Calculated properties

At the r2SCAN level, Sc5MoN6 (space group No. 12) shows an atomic volume of 11 A^3/atom.
According to r²SCAN+rVV10, InSbSe (space group No. 12) has an atomic volume of 28 A^3/atom.
According to r²SCAN+U, TaV2O6 (space group P1) has an atomic volume of 11 A^3/atom.
According to r²SCAN+rVV10, cubic perovskite BaNbO3 (space group Pm-3m) has an atomic volume of 14 A^3/atom. Measurements on BaNbO3 (Pm-3m) find a volume of 13.18 Å³/atom (diffraction).
At the r²SCAN0 level, 2H-CuAlO2 (space group P63/mmc) shows an atomic volume of 10 A^3/atom. Experiment gives it a volume of 9.99 Å³/atom (diffraction).
At the HSE06 level, InAlSe2 (space group No. 140) shows an atomic volume of 26 A^3/atom.
At the r2SCAN level, Th2Pt3Al5 (space group No. 36) shows an atomic volume of 19 A^3/atom.
According to r2SCAN, KZn2(BO3)Br2 (space group No. 155) has an atomic volume of 22 A^3/atom.